Compound  Symmetry  Case  experiment  Functional  Result
TaSe2  P-6m2  -  density = 8.665 g/cm³ (4Ha)  r2SCAN+rVV10  crystallographic density Dx 8.42 g/cc; energy above the lowest-energy combination of other phases -68 meV/atom; D(EF) 0.45 per eV per atom
Hf4GaC2  Cmcm  -  -  phonons alone in r2SCAN, at 300 K  r2SCAN electron mean free path at 300 K 5.3 nm
AgZnGaSe3  Cm, monoclinic  -  -  r2SCAN+rVV10  maximum directional lattice thermal conductivity at 300 K from the Boltzmann transport equation with r2SCAN 2.36 W/(m·K)
Mn2Co3Ga  Cmmm  (110) surface  -  DFT-r2SCAN  E_surf 2.23 J/m2
dolomite-type MgSn(BO3)2  -  temperature: 300, grain: 1000  -  DFT-HSE06  κL,c (300 K, BTE, HSE06) 10.73 W/(m·K)
CaAg4Al8  I4/mmm, tetragonal  -  -  DFT-r2SCAN  square root of the Fermi-surface average of v_F² 7.70 10⁵ m/s; Drude plasma frequency for E ∥ a 4.56 eV; ωp,b 4.56 eV; ħω_p,c 4.67 eV
Er2Cu2In  P4/mbm, tetragonal  -  -  DFT-r2SCAN  cell volume per atom 20.3 A^3/atom
LaNbGe3  P6_3/mmc, hexagonal  -  -  r2SCAN+rVV10  cell volume per atom 20.6 A^3/atom
Zr4FeCo  I422, tetragonal  -  -  DFT-r2SCAN  cell volume per atom 18.7 A^3/atom
V6Mo5Ir(100)  Immm, orthorhombic  -  -  DFT-r2SCAN  E_surf 3.01 J/m2
Nb3C2  R-3m, rhombohedral  -  -  r2SCAN+rVV10  G 145 GPa; modulus of elasticity in tension 366 GPa
Ti2CuSb3(001)  P-4m2, tetragonal  -  -  DFT-PBEsol  E_surf 0.84 J/m2
Ta5W5Mo2  C2/m  -  -  DFT-r2SCAN  plasma energy ħω_p (r2SCAN) 6.05 eV; r2SCAN resistivity of a square wire of width 8 nm at 300 K 17.7 μΩ cm; ρph(77 K) from Ziman's resistivity formula 1.17 μΩ cm; r2SCAN Drude scattering time τ at 300 K 16.4 fs; r2SCAN relative temperature coefficient of the electron-phonon resistivity, d(ln ρ)/dT, at 300 K 0.366 % per K; maximum-to-minimum directional resistivity ratio from the r²SCAN functional 1.26
Rb2Zn3O4  C2/c, monoclinic  temperature: 300, mass of: Rb, mass: 250.0  -  Boltzmann equation in r2SCAN, with Rb's mass set to 250  κl,avg (300 K, BTE, r2SCAN, mass of one element modified) 1.93 W/(m·K); largest eigenvalue of κ_lat (r2SCAN, phonon BTE, T = 300 K, one element's mass altered) 2.48 W/(m·K); lattice thermal conductivity along the least conductive direction at 300 K (BTE, r2SCAN, one element's atomic mass modified) 1.64 W/(m·K); lattice thermal conductivity anisotropy κ_max/κ_min at 300 K with one element's mass changed (BTE, r2SCAN) 1.51; κ_lat (avg., isotopically pure, 300 K, r2SCAN-BTE, mass of one element modified) 1.97 W/(m·K); mean phonon Γ/ω at 300 K (r2SCAN BTE, atomic mass of one species altered) 2.72 %
Lu3Th  P6_3/mmc, hexagonal  -  -  DFT-r2SCAN  formation energy 0.05 eV per atom
olivine-type LiScSiO4  -  -  volume = 10.70 Å³/atom (diffraction)  a learned potential, at 300 K with vibrations, on a structure that the potential relaxed and DFT didn't  MLIP atomic volume at 300 K with phonon contributions 10.72 A^3/atom